First-principles data

compound	space group	case	functional	E_form [eV/atom]	experimental value
iron chromite	Fd-3m	-	r²SCAN0	-2.45	formation enthalpy -1444.7 kJ/mol (chromite, 298 K)
Zr₅Ge₃	P6₃/mcm	-	HSEsol	-0.95	-
K2EuGeSe5	P21/c	-	r2SCAN meta-GGA	-1.20	-
B3 beryllium selenide	-	-	r2SCAN meta-GGA	-0.94	-
Heusler Ru₂MnGa	Fm-3m	-	revPBE+D3	-0.30	-
K2PdSe10	Pbam	-	MS2	-0.43	-
Li2B4O7	I41cd	on the r2SCAN structure	RPA	-2.63	formation enthalpy -804 kcal/mol (298 K)
L12 ScRh₃	-	-	r²SCANh	-0.72	formation enthalpy -206.8 kJ/mol (powder, direct synthesis calorimetry)